{"formula": "ordered Ge0.75Si0.25", "sg": "P3m1", "xc": "LDA", "calculated lowest direct band-gap energy E_dir [eV]": 0.150}
{"formula": "4H-silicon carbide", "sg": "P63mc", "case": "started as P63mc (form 1)", "xc": "GFN1-xTB (tight binding)", "energy relative to the P3m1 phase [meV/atom]": 4.21}
{"formula": "Sn3GeS8", "sg": "P2/m", "case": "on the lattice of Sn3GeSe8", "xc": "rev-vdW-DF2", "average electron effective mass [m_0]": 0.21}
{"formula": "NiAs-type chromium monotelluride", "case": "+1.2% biaxial strain in the (11-20) plane", "xc": "PBEsol", "V/N [A^3/atom]": 21.2, "experimental value": "unstrained CrTe (P63/mmc): volume 21.31 Å³/atom (diffraction)"}
{"formula": "alpha-aluminum oxide", "case": "at 5 GPa", "xc": "rigid-ion Morse (force field)", "V/N [A^3/atom]": 8.2, "experimental value": "Al2O3 (R-3c) at ambient pressure: volume 8.47 Å³/atom (diffraction)"}
{"formula": "SnSi4C5", "sg": "R3m", "xc": "PBE+D3", "average electron effective mass [m_0]": 0.37}
{"formula": "SrPbRu2O6 (strontium lead ruthenium oxide)", "sg": "I-42m", "case": "+2.4% biaxial strain in the (100) plane", "xc": "vdW-DF-cx", "magnetic moment [μB/atom]": 0.32}
{"formula": "AgGa2S4 (silver gallium sulfide)", "sg": "I4/mmm", "xc": "PET-OMat-S (machine-learned potential)", "lowest zone-center optical phonon frequency (negative if imaginary) [1/cm]": -122.7}